Task: estimate the DD-RSH-CAM result for 2H-BaNiO3 (space group P6_3/mmc).
Answer: computed largest energy gap near the Fermi level 4.041 eV and computed HOMO-LUMO gap 4.041 eV

Task: estimate the HSE06 result for Bi(Te) (site 2 of 5) in indium telluride In7Te10 (space group R32) (1-in-20 replacement).
Answer: computed largest energy gap near the Fermi level 1.229 eV and computed HOMO-LUMO gap 0.000 eV

Q: What does evGW0@r2SCAN give for S (space group P3_221)?
A: The computed largest energy gap near the Fermi level is 3.668 eV and the computed HOMO-LUMO gap is 3.668 eV.
Measurements on S (Fddd) find a band gap of 2.6 eV (300 K).

Q: What does B1WC give for the calcium magnesium copper phosphide Ca3Mg2Cu2P4 (space group P-3m1)?
A: The computed largest energy gap near the Fermi level is 1.140 eV and the computed HOMO-LUMO gap is 1.140 eV.

Task: estimate the LDA result for a neutral O vacancy (site 4 of 4) in SnGe3O8 (space group P2/m) (48-atom cell).
Answer: computed largest energy gap near the Fermi level 1.110 eV and computed HOMO-LUMO gap 1.110 eV

Q: What does MS1 give for H(i)^0 in wurtzstannite Cu2MnGeS4 (32-atom host supercell)?
A: The computed largest energy gap near the Fermi level is 0.840 eV and the computed HOMO-LUMO gap is 0.840 eV.
Experiment gives undoped Cu2MnGeS4 (orthorhombic wurtz-stannite, Pmn21) a band gap of 2.21 eV (powder, diffuse reflectance UV-vis-NIR).

Task: estimate the r2SCAN result for a two-dimensional structure of gallium aluminum sulfide GaAlS3.
Answer: computed largest energy gap near the Fermi level 3.397 eV and computed HOMO-LUMO gap 3.397 eV

Task: estimate the DSH result for Ca(Zn)^0 in calcium zinc oxide Ca2ZnO3 (space group Immm) (30-atom host supercell).
Answer: computed largest energy gap near the Fermi level 6.045 eV and computed HOMO-LUMO gap 6.045 eV